formula; space group; system; lab value; functional; remark; result
wurtzite GaN; No. 186; +3% equibiaxial strain in (11-20), other strain components zero; unstrained GaN (hexagonal, P63mc): band gap 3.44 eV (298 K); HSE06; -; calculated band-gap energy 2.6 eV
manganese silicide (Mn3Si); No. 194; -; Mn3Si (Fm-3m): formation enthalpy -136.8 kJ/mol; PBEsol; not the ground state; formation energy per atom -0.3 eV atom⁻¹
beryllium zinc telluride (BeZn3Te4); No. 115; +2.4% equibiaxial strain in (100), other strain components zero; -; OFR2; -; "energy relative to the unstrained structure 10.99 meV per atom; average in-plane stress (σxx + σyy)/2 (tensile > 0) 2.833 GPa"
ordered Si0.5Ge0.5; No. 44; -; -; LC-ωPBE; -; atomic volume 20 Å³/atom
Zn2MgS2Se; No. 119; -; -; PBEsol; without LO-TO splitting; highest Γ-point phonon frequency 363 cm⁻¹
intermetallic ZrRhNiCu; No. 47; -; -; HSE06; -; calculated band-gap energy 0.0 eV
ordered Mg0.25Cd0.75Se0.25Te0.75; No. 160; under +2.4% shear between [11-20] and [0001]; -; PBEsol; -; minimum optical phonon frequency ω_min at the Γ point (imaginary modes negative) 23.12 cm⁻¹
hafnium iridium arsenide (HfIrAs); No. 216; in the unit cell of TiIrAs; -; PBE0; -; calculated lowest direct band-gap energy E_dir 1.667 eV
Mg4SnGeO8; F-43m; -; -; PBEsol; -; "GH 79.15 GPa; isotropic Young's modulus in the Voigt–Reuss–Hill (VRH) scheme 203.4 GPa; highest Γ-point phonon frequency of the simulation cell 749.4 cm⁻¹; ΔH_mix relative to Mg2GeO4 (Fd-3m) and Mg2SnO4 (Fd-3m) 11.91 meV per atom; Hill-averaged Poisson ratio 0.285; longitudinal acoustic velocity (polycrystalline average) 7.553 km/s"
intermetallic CuAl; No. 221; -; CuAl (C2/m): volume 14.03 Å³/atom (diffraction); HISS; -; atomic volume 13 Å³/atom
tantalum aluminum carbide (Ta3AlC2); No. 194; uniaxially strained by +1% along [1-100]; unstrained Ta3AlC2 (P63/mmc): volume 13.18 Å³/atom (293 K, diffraction); r2SCAN; -; atomic volume 13 Å³/atom
calcium magnesium hydride (CaMg2H6); No. 123; -; -; PBEsol; without LO-TO splitting; highest Γ-point phonon frequency 1728 cm⁻¹
SrSF6; No. 5; in the unit cell of BaSF6; -; HSE06; -; calculated band-gap energy 6.2 eV
ZrCo3B; Pm-3m; -; -; HSE12s; -; atomic volume 11 Å³/atom
nickel boride (Ni2B); No. 140; uniaxially strained by -2.4% along [001]; unstrained Ni2B (I4/mcm): volume 8.82 Å³/atom (diffraction); r2SCAN; -; atomic volume 8 Å³/atom
InNaRb2I2Cl2; No. 10; -; -; HSEsol; -; "GH 6.57 GPa; isotropic Young's modulus in the Voigt–Reuss–Hill (VRH) scheme 17.21 GPa; highest Γ-point phonon frequency of the simulation cell 165.9 cm⁻¹; Hill-averaged Poisson ratio 0.310; longitudinal acoustic velocity (polycrystalline average) 2.609 km/s; polycrystalline transverse sound velocity 1.369 km/s"
Mg4CsPAs2; No. 123; -2% equibiaxial strain in (100); -; PBEsol; doubtful; total (electronic + ionic) dielectric constant 13
Ti4CSb2N; No. 164; -; -; r2SCAN; -; formation energy per atom -1.0 eV atom⁻¹
strontium rhodium germanide (SrRhGe3); No. 107; -; -; r2SCAN+rVV10; -; atomic volume 20 Å³/atom
Cu2LaSiAs; No. 107; -; -; HSE06; doubtful: it includes the strain energy of another functional's geometry; formation energy per atom -0.7 eV atom⁻¹
Sc2Mn3Fe; R-3m; -; -; SevenNet-0 (machine-learned potential); -; bulk modulus B0 156 GPa
intermetallic NiCu2; No. 164; -; -; HSE06; -; atomic volume 11 Å³/atom
hafnium scandium boride (HfSc2B6); No. 191; -; -; r2SCAN; -; density of states N(E) averaged over approximately EF ± 0.2 eV 0.211 states/eV per atom
Sr2HfSe4; I4/mmm; -; -; r2SCAN; -; "ρ 5.390 g/cm3; mean nearest-neighbour distance 2.714 Å; unit-cell parameter a 5.120 Å; cell length c 15.74 Å; average Sr-site bond length (9 nearest neighbors) 3.457 Å"